Q: What does GW (G₀W₀@PBE) give for LiAlSe2 (R3m)?
A: The calculated lowest direct band-gap energy E_dir is 2.321 eV.
Experimentally, LiAlSe2 (Pna21) has a band gap of 3.6 eV (powder, optical band gap).

Task: estimate the HSE06 result for trigonal ordered Al0.5In0.5CuO2 (P-3m1) (on the lattice of ScCu2InO4).
Answer: calculated lowest direct band-gap energy E_dir 2.873 eV